When TaNbO5 (space group P1) is calculated with GGA-PBEsol (remark: doubtful: the cell's symmetry or starting geometry may have kept it from a lower structure), the lattice constant a is 3.840 Å, the lattice constant b is 3.856 Å, the lattice constant c is 6.775 Å, the density is 6.095 g/cm³ and the mean distance to the nearest neighbour is 1.923 Å. We ran PBE+D3 on GaInO₃ (space group Cm, monoclinic) ([010] axis strained uniaxially by -3%) (remark: doubtful) and found that its hole mass (harmonic mean over directions) is 2.402 m_e. We ran GGA-PBEsol on a nanosheet of W₂HfS₃Se₃ (isotropic in-plane strain of +1%) (remark: doubtful) and found that its electron affinity is 5.40 eV. When Al₅W₂Ta₃ (space group P4/mmm, tetragonal) (lattice fixed to that of Ta₃W₂Ru₅) is calculated with GGA-PBE, the density of states within about 0.2 eV of the Fermi level is 0.813 states/eV per atom. When MoSiC₂ (space group P4̄m2, tetragonal) is calculated with AM05, the volume is 11.6 Å³ per atom. We ran LDA on NbSSe (space group R3m, rhombohedral) (+1.6% biaxial (0001) strain at constant perpendicular cell length) and found that its density of states within about 0.2 eV of the Fermi level is 0.942 states/eV per atom and its mean Fermi velocity is 2.205 10⁵ m/s. When Ti (Im-3m) is measured, the volume is 17.68 Å³/atom (298 K, diffraction). When Ti (space group Im3̄m, cubic) is calculated with revPBE, the volume is 17.6 Å³ per atom. We ran GGA-PBE on α-cristobalite SiO2 (space group P41212) and found that its energy relative to the C2/c structure is -1.40 meV/atom. When BiSn (space group I4̄m2, tetragonal) is calculated with WC (remark: doubtful: it includes the strain energy of another functional's geometry), the energy relative to the Cmce structure is 13.08 meV/atom. When ordered Mg₀.₅Zn₀.₅O (space group P3m1, trigonal) (ε_biax = +1.5% in the (0001) plane) is calculated with mBJ, the mean electron effective mass is 0.43 electron masses. In experiments on CsPbI3 (Pnma), the volume is 44.39 Å³/atom (293 K, diffraction). We ran GGA-PBE on α-CsPbI3 (space group Pm-3m) and found that its volume is 52.1 Å³ per atom. We ran GGA-PBE on a sheet of NbSe2 (remark: without LO-TO splitting) and found that its highest zone-center phonon frequency is 285 cm⁻¹. As measured, unstrained TiO2 (rutile, P42/mnm) has a highest zone-centre phonon of 826 cm⁻¹ (B2g, highest Raman-active mode). We ran GGA-PBE on brookite TiO₂ (space group Pbca, orthorhombic) (ε_biax = +1.5% in the (100) plane) (remark: without LO-TO splitting) and found that its highest zone-center phonon frequency is 801 cm⁻¹. We ran GGA-PBE on BiRbCs₂F₆ (space group Fm3̄m, cubic) (ε_biax = +0.8% in the (001) plane) and found that its energy relative to the unstrained cell is 0.643 meV/atom and its mean in-plane stress, positive in tension is 0.474 GPa. When Sc2InAlN4 (space group C2/m) is calculated with PET-OMat-S (machine-learned potential), the volume is 11.1 Å³ per atom. We ran MACE-MPA-0+D3(BJ) (machine-learned potential) on MgCdZn3O5 (space group R3m) and found that its volume is 12.9 Å³ per atom. When diamond (C) (ε_biax = -2% in the (001) plane) is calculated with MACE-MPA-0 (machine-learned potential), the energy relative to the unstrained cell is 12.56 meV/atom and the mean in-plane stress, positive in tension is -18.36 GPa. We ran GGA-PBEsol on ordered Mg₀.₅Zn₀.₅ (space group P6₃/mmc, hexagonal) (ε_biax = +2% in the (0001) plane) and found that its volume is 17.8 Å³ per atom. We ran PET-OMat-S (machine-learned potential) on hexagonal La₂O₂S (+2.4% biaxial (112̄0) strain at constant perpendicular cell length) (remark: without LO-TO splitting) and found that its highest zone-center phonon frequency is 381 cm⁻¹. When InS (space group R3m, rhombohedral) (lattice fixed to that of InSe) is calculated with PBE+D4, the lowest optical phonon at the zone centre (negative if imaginary) is 41.66 cm⁻¹. Experiment gives unstrained Si (4-layer polytype, P63/mmc) a highest zone-centre phonon of 516 cm⁻¹ (powder, Raman at room temperature). When hexagonal diamond Si (space group P63/mmc) (-1% uniaxial strain along [1-100]) is calculated with modified Tersoff (force field) (remark: without LO-TO splitting), the highest zone-center phonon frequency is 630 cm⁻¹. We ran GGA-PBEsol on BeInN (space group P2₁/c, monoclinic) and found that its volume is 13.2 Å³ per atom. Measurements on Nb (Im-3m) find a volume of 18.07 Å³/atom (diffraction). When bcc Nb is calculated with GGA-PBEsol, the volume is 17.6 Å³ per atom. When ordered NbAs₀.₅P₀.₅ (space group Imm2, orthorhombic) (+3.6% [100]/[010] shear strain) is calculated with GGA-PBE, the energy relative to the unstrained cell is 11.88 meV/atom and the shear stress is 6.266 GPa.